4H-carborundum ((0001)-plane biaxial strain: -1.5%) was studied in GW (G₀W₀@PBE), where its theoretical band gap equals 3.0 eV. When unstrained SiC (4H polytype, P63mc) is measured, the band gap is 3.26 eV.

Within r2SCAN meta-GGA, tetragonal Sc2YN3 (I4/mmm, #139) ((001) in-plane biaxial strain of +2.4%, no out-of-plane cell relaxation) is found to have a theoretical band gap of 0.5 eV.

Within PW91, hexagonal AlGaIn2O6 (P-6m2, #187) ((0001)-plane biaxial strain: +2.4%) is found to have a theoretical band gap of 1.7 eV.

orthorhombic MoW2N3 (Amm2, #38) was studied in BLYP, where its theoretical band gap equals 0.0 eV.

Within DFT (PBE), tetragonal Cu2AgCo (P4/mmm, #123) is found to have a theoretical band gap of 0.0 eV.

Within HSE06@PBE, monoclinic Zn2CdMg3O6 (Cm, #8) ((001)-plane biaxial strain: +2.4%) is found to have a theoretical band gap of 3.2 eV.

HfGeO4 (I41/a) (at 5 GPa) was studied in r2SCAN meta-GGA, where its theoretical band gap equals 5.1 eV.

trigonal Si3C (P3m1, #156) was studied in vdW-DF-C09, where its theoretical band gap equals 0.0 eV.

Within DFT (PBEsol), ZrNb2MoN4 (P2/m) (+1.6% uniaxial strain along [010], other dimensions held) is found to have a theoretical band gap of 0.0 eV.

Within GW (G₀W₀@PBE), orthorhombic hafnium zirconate (HfZrO4) (Cmmm, #65) ((001)-plane biaxial strain: +1.5%) is found to have a theoretical band gap of 5.0 eV.

rhombohedral AlGaO3 (R3c, #161) ((0001)-plane biaxial strain: -3%) was studied in GLLB-SC, where its theoretical band gap equals 6.5 eV. Measurements on AlGaO3 (alloy, R-3c) find a band gap of 6.45 eV (film, XPS energy-loss onset).

Within HSE06@PBE, tetragonal ZnNaAs (P4/nmm, #129) is found to have a theoretical band gap of 1.2 eV.